Ir2Rh in Immm
functional: HISS+SOC
calculated energy band gap: 0.00 eV

In₂BiPO₈ in Immm, #71
functional: AM05
calculated energy band gap: 0.00 eV

Si₂CGe in P6₃mc, #186, biaxially strained by -1.5% in the (0001) plane
functional: LDA+SOC
calculated energy band gap: 0.00 eV

hexagonal boron nitride, under uniaxial strain of -1.5% in the [11̄00] direction
functional: GW (G0W0@r2SCAN)
calculated energy band gap: 6.09 eV
experimental value: unstrained BN (hexagonal, P63/mmc): band gap 6.4 eV (approximate)

TlHF2 in R-3m, +0.5% uniaxial strain along [0001]
functional: DFT (PBEsol)
calculated energy band gap: 3.75 eV

1T-hafnium diselenide in P3̄m1, #164, +1.5% equibiaxial strain in (0001), other strain components zero
functional: HSE06+D3(BJ)
calculated energy band gap: 1.28 eV
experimental value: unstrained HfSe2 (P-3m1): band gap 1.1 eV

Ga2Al2As2PSb in P2
functional: HSE06 hybrid DFT
calculated energy band gap: 1.14 eV

SrCu₂GaSn in Imm2, #44
functional: HSE06 hybrid DFT
calculated energy band gap: 0.00 eV

TiSiC2 in P-4m2, -1% uniaxial strain along [001]
functional: mTASK
calculated energy band gap: 0.85 eV

In2GaP3 in P3m1
functional: DFT (PBEsol)
calculated energy band gap: 0.53 eV

CaWS₄ in I4₁/a, #88
functional: DFT (PBEsol)
calculated energy band gap: 0.79 eV

Al₃Tl₂P₃S₃ in Pm, #6
functional: DD-RSH-CAM
calculated energy band gap: 2.23 eV

ZnSe (zinc(II) selenide)
functional: HSE06 hybrid DFT
calculated energy band gap: 2.44 eV
experimental value: band gap 2.58 eV (298 K)

PbHg₂TeSSe in P2₁, #4, keeping the CdHg₂TeSSe lattice
functional: HSE06 hybrid DFT
calculated energy band gap: 1.51 eV

In₃Ga₂AlSb₆ in C222, #21
functional: HSE06 hybrid DFT
calculated energy band gap: 0.56 eV

ε-tantalum mononitride in P6̄2m, #189, P = 4 GPa
functional: HISS
calculated energy band gap: 0.00 eV
experimental value: TaN (ε, hexagonal, P-62m) at ambient pressure: band gap 0 eV (a metal, no gap)